Simulation summary

GGA-PBEsol gives the (11-20) surface of K2Hg2AsSb (P3m1) (9.3 Å film) a surface energy of 0.34 J/m².

r²SCAN gives a (100)-oriented surface of SnGe4C (I-4m2) (7.6 Å film, hydrogen-capped) a distance between the slab's top and bottom atomic planes, not counting H of 6.011 Å and a smallest separation between two non-hydrogen atoms of 1.983 Å.

PET-OMat-S (machine-learned potential) gives Mg2Pb4Ge2SeS7 (Fmm2) a highest Γ-point phonon frequency of the simulation cell of 249.9 cm^-1.

r²SCAN gives a (111)-oriented surface of Co6BSn2 (Fm-3m) (8.6 Å film) a mean distance to the closest neighbouring atom of 2.102 Å, a height difference between the highest and lowest nuclei in the film of 6.994 Å and a smallest interatomic separation of 1.942 Å.

SevenNet-0 (machine-learned potential) predicts that La3AuS6 (P-1) has a modulus of rigidity (Hill average) of 14.11 GPa, a Hill Young's modulus E_H of 38.50 GPa, a Poisson's ratio (Voigt–Reuss–Hill average) of 0.364, a speed of sound (longitudinal, polycrystalline) of 3.587 km/s, a transverse elastic wave velocity in the polycrystal of 1.657 km/s and a Θ_D (elastic) of 187.5 K.

optPBE-vdW gives a neutral Ga vacancy (5-fold site) in Ca3Pt2Ga9 (C2/m) (28-atom cell) a DOS within ~0.4 eV of E_F of 0.356 states/eV per atom.

GGA-PBEsol gives a (110)-oriented surface of Zn5TiZr4 (P4/mmm) (4.6 Å film) a surface energy of 1.91 J/m².

r²SCAN predicts that Cu3Au-type Ni3Mn has an average volume per atom of 11.2 Å³ per atom. As measured, it has a volume of 11.60 Å³/atom (diffraction).

GGA-PBEsol gives manganese replacing niobium (MnNb) in RhFe4Nb (F-43m) (1 in 4) (remark: doubtful) an energy of substitution of 1.19 eV.

HSE gives a (100)-oriented surface of Ga2IrLa5 (Pbam) (19.8 Å film) (remark: doubtful: it includes the strain energy of another functional's geometry) a surface energy of 0.71 J/m².

HISS predicts that the (001) surface of MgAu6Zn5 (Immm) (6.6 Å film) has a calculated bandgap of 0.00 eV.

BEEF-vdW gives W4TiCN4 (Amm2) a DOS within ~0.4 eV of E_F of 0.348 states/eV per atom.

r²SCAN predicts that a (10-10)-oriented surface of Ir3VCa2 (P63/mmc) (4.7 Å film) has a workfunction of 2.98 eV.

HSE predicts that Li12Cu3SeBr14 (Cm) has a calculated widest DOS gap near the Fermi level E_F of 3.250 eV and a calculated occupied-unoccupied gap of 0.000 eV.

mTASK gives a neutral thallium vacancy defect (VTl) (site 1 of 3) in Tl3Sr5 (Fmmm) (32-atom cell) a DOS within ~0.4 eV of E_F of 0.863 states/eV per atom.

GAM predicts that lead replacing gold (PbAu) in L10 CuAu (1 in 16) (remark: doubtful: this method may have relaxed the cell to another structure than the given one) has a DOS within ~0.4 eV of E_F of 0.293 states/eV per atom.

HSE predicts that FeCrSb4 (P2/m) (remark: doubtful: it includes the strain energy of another functional's geometry) has an E_form of 0.03 eV atom⁻¹.

HSEsol gives a neutral Te vacancy (site 5 of 5) in a sheet of In2Ga4Te5Se (36-atom cell) an electron affinity (EA) of 3.72 eV.

GGA-PBEsol predicts that Hf5S8 (R-3m) has a DOS within ~0.4 eV of E_F of 0.315 states/eV per atom.

optB86b-vdW gives a (100)-oriented surface of AlCr5 (Cmmm) (8.2 Å film) (remark: doubtful) a workfunction of 5.01 eV.

HISS predicts that a (100)-oriented surface of MoTaO4 (Cmmm) (6.9 Å film) (remark: doubtful: it includes the strain energy of another functional's geometry) has a surface energy of 0.91 J/m².

r²SCAN+SOC gives a (100)-oriented surface of InAgAuPd (I-4m2) (8.3 Å film) (remark: doubtful: it includes the strain energy of another functional's geometry) a surface energy of 1.04 J/m².

r²SCAN gives hafnium replacing silver (HfAg) in delafossite InAgO2 (R-3m) (1 in 7) a calculated widest DOS gap near the Fermi level E_F of 0.404 eV. As measured, undoped InAgO2 (3-layer polytype, R-3m) has a band gap of 2.05 eV (powder, diffuse reflectance).

PET-OMAD-S (machine-learned potential) predicts that a (100)-oriented surface of PdYAs (Pnma) (3.5 Å film) has a surface energy of 1.26 J/m².

AM05 predicts that a neutral Ti-on-Si antisite (7-fold site) in TiCoNi2Si2 (P21/m) (24-atom cell) has a DOS within ~0.4 eV of E_F of 0.649 states/eV per atom.

MS2 predicts that lead replacing palladium (PbPd) in cubic PdSe2 (1 in 8) (remark: doubtful: it includes the strain energy of another functional's geometry) has an energy of substitution of 0.57 eV.

mBEEF predicts that a neutral sulfur vacancy defect (VS) (site 7 of 7) in Mo3TiS7Se (Pm) (24-atom cell, from the pure elements) (remark: doubtful: it includes the strain energy of another functional's geometry) has an E_f of 2.91 eV.

optB88-vdW gives a neutral iridium vacancy defect (VIr) in Ir2CaSrSi2 (P4mm) (24-atom cell, from the pure elements) (remark: doubtful: it includes the strain energy of another functional's geometry) an E_f of 2.18 eV.

PET-MAD-S 1.6 (machine-learned potential) gives AlGa2ScN4 (Pm) a B_0 of 178 GPa.

HSE gives hafnium replacing copper (HfCu) in stannite ZnCu2SiTe4 (1 in 10) (remark: doubtful: the run may have ended in a false, metastable or unconverged electronic or spin state) a calculated occupied-unoccupied gap of 0.000 eV.

PET-OMat-S (machine-learned potential) predicts that a (101)-oriented surface of Sn4Rh (P4/nbm) (8.5 Å film) has a surface energy of 0.56 J/m².

HSE predicts that mercury replacing aluminum (HgAl) in Al2InSc3N6 (Pmmm) (1 in 8) has a calculated widest DOS gap near the Fermi level E_F of 1.609 eV and a calculated occupied-unoccupied gap of 0.000 eV.